r2SCAN meta-GGA run on monoclinic Ca1 Hg4 Se4 Te2 Zn1 (Cm, no. 8), under 4 GPa finished: volume = 28.9 Å3/atom
optB88-vdW run on TiIrPt (P63/mmc) (remark: doubtful: it includes the strain energy of another functional's geometry) finished: formation energy from the elements = -0.78 eV atom⁻¹
r2SCAN meta-GGA run on monoclinic Al2 Re3 Si4 (C2, no. 5) finished: theoretical density = 10.07 g/cm3, mean nearest-neighbour (NN) spacing = 2.527 Å, unit cell dimension a = 4.549 Å, cell parameter along the b axis = 7.914 Å, unit-cell parameter c = 6.649 Å, angle β between the conventional lattice vectors a and c = 92.47 °
DFT (PBEsol) run on orthorhombic O2 Ti1 (Pnma, no. 62) finished: formation energy from the elements = -3.09 eV atom⁻¹; vs expt.: O2 Ti1 (P42/mnm): formation enthalpy -943.9 kJ/mol (298 K, CODATA review of thermochemical data)
DFT-LDA run on orthorhombic Cd2 Fe1 (Cmcm, no. 63), fixed FeZn2 cell finished: density of states within about 0.2 eV of the Fermi energy = 0.430 states/eV per atom, spin polarization P close to the Fermi level = -13.97 %, maximum site-projected spin moment = 2.005 Bohr magnetons
LAK run on orthorhombic ordered Ba0.5Ca1.5IrAgN (Fmmm, no. 69) (remark: doubtful: it includes the strain energy of another functional's geometry) finished: formation energy from the elements = -0.54 eV atom⁻¹
r2SCAN meta-GGA run on monoclinic Bi1 Cs2 La1 Te4 (P2/m, no. 10) finished: calculated Eg = 1.78 eV
M06-HF run on KLiMg2As2 (P4mm) finished: calculated Eg = 5.68 eV
r²SCAN+SOC run on CaLu2SbN (P4/mmm) finished: formation energy from the elements = -1.11 eV atom⁻¹
DD-r²SCANH run on Mg3ZnSe4 (Amm2), -2% biaxial strain in the (010) plane finished: calculated direct gap Eg,dir = 4.096 eV
DFT (PBEsol) run on CrAg3Se4 (P-43m) finished: frequency of the lowest Γ-point optical mode (negative values denote imaginary frequencies) = 33.06 1/cm
r²SCAN+rVV10 run on trigonal ordered ZrS1.5Te0.5 (P3m1, no. 156), +0.5% equibiaxial strain in (0001) finished: density of states within about 0.2 eV of the Fermi energy = 0.205 states/eV per atom, energy relative to the unstrained structure = 0.451 meV/atom, mean in-plane stress (negative in compression) = 0.674 GPa
HSE06 hybrid DFT run on orthorhombic Ga2 Ru1 (Fddd, no. 70) finished: calculated direct gap Eg,dir = 1.535 eV
DFT (PBEsol) run on tetragonal Li1 O2 Sr1 (P4/mmm, no. 123), fixed SrAgO2 cell finished: density of states within about 0.2 eV of the Fermi energy = 1.208 states/eV per atom, average electron speed at the Fermi level = 1.814 10⁵ m/s, isotropically averaged Drude plasma energy = 3.198 eV, in-plane Drude plasma frequency = 3.801 eV, mean ρ0 × λ over crystal directions = 10.77 10⁻¹⁶ Ω m², (ρλ)_ab = 7.916 10⁻¹⁶ Ω m²
optPBE-vdW run on orthorhombic Hf1 Ta2 W3 (Cmm2, no. 35), fixed TiTa2W3 cell finished: density of states within about 0.2 eV of the Fermi energy = 0.905 states/eV per atom
HSE06 hybrid DFT run on trigonal ordered In0.25Al0.75Sb0.5P0.5 (P3m1, no. 156) finished: transverse sound velocity vt of the polycrystalline aggregate = 2.979 km/s, Debye temperature ΘD from the average sound velocity = 333.1 K